First-principles data

Formula & Space group & System & experiment & Functional & Calculated band gap [eV] \\
\hline
Bi$_{2}$Se$_{3}$(100) slab & P2$_{1}$/m, No. 11 & 14.4 Å film & bulk Bi2Se3 (trigonal layered, R-3m): band gap = 0.2 eV (optical measurement) & hybrid DFT (HSE06) & 1.62 \\